First-principles data

Ca2AlF8 [C2/m, monoclinic] | DFT-PBEsol | volume 12.6 Å³/atom
ZrAgAl [I4mm, tetragonal] | PET-OMAD-S (machine-learned potential) | volume 17.7 Å³/atom
BaSrLa2F10 [I4/mmm, tetragonal] | DFT-HSE06 | volume 15.1 Å³/atom
TaNbNi2Si2 [Pmn21] | WC | volume 13.3 Å³/atom
Y6AuSe5 [C2/m, monoclinic] | PET-MAD-S 1.6 (machine-learned potential) | volume 24.9 Å³/atom
Ba2CaMgGe2 [Pmc2_1, orthorhombic] | PET-OMAD-S (machine-learned potential) | volume 29.7 Å³/atom
Sn4Ge10SiC [P1, triclinic] | MACE-MPA-0 (machine-learned potential) | volume 24.3 Å³/atom
Ca3Ag3AsP2 [P-6] | MACE-MPA-0+D3(BJ) (machine-learned potential) | volume 19.8 Å³/atom
Ir4Pt4CuNi5 [P-1, triclinic] | DFT-PBEsol | volume 13.0 Å³/atom
GeO2 [C2/m, monoclinic] | rigid-ion Morse (force field) | volume 9.9 Å³/atom [experiment: GeO2 (P42/mnm): volume = 9.23 Å³/atom (diffraction)]
Cd2Hg3STe4 [Cm, monoclinic] | PET-MAD-S 1.6 (machine-learned potential) | volume 33.3 Å³/atom
V4W5 [I4/mmm, tetragonal] | DFT-r2SCAN | volume 14.6 Å³/atom
AgTeF6 [Fm-3m] | PET-MAD-S 1.6 (machine-learned potential) | volume 20.1 Å³/atom
LuAlC [P2_1/m, monoclinic] | SG4 | volume 15.0 Å³/atom
PtZn3 [Pmmn, orthorhombic] | DFT-r2SCAN | volume 14.0 Å³/atom
Zr2TeSe [Pmc2_1, orthorhombic] | DFT-HSE06 | volume 22.4 Å³/atom
Ba3NiRu2Ir3As6 [F222, orthorhombic] | PET-OMat-S (machine-learned potential) | volume 21.7 Å³/atom
BaNiSn [P2_13, cubic] | DFT-r2SCAN | volume 27.8 Å³/atom
Pt2Pd8Bi [C2/m, monoclinic] | DFT-PBEsol | volume 15.3 Å³/atom
Nb4BC [Fdd2] | MACE-MPA-0 (machine-learned potential) | volume 14.3 Å³/atom
In3AlGaP5 [Pm, monoclinic] | GFN1-xTB (tight binding) | volume 24.4 Å³/atom
BaAl2Ge2 [I4/mmm, tetragonal] | DFT-PBEsol | volume 22.7 Å³/atom [experiment: volume = 23.56 Å³/atom (diffraction)]
Sc6Co3AsP2 [C2, monoclinic] | SevenNet-0 (machine-learned potential) | volume 17.0 Å³/atom
Y4Sn3Si5 [C2, monoclinic] | DFT-HSE06 | volume 22.9 Å³/atom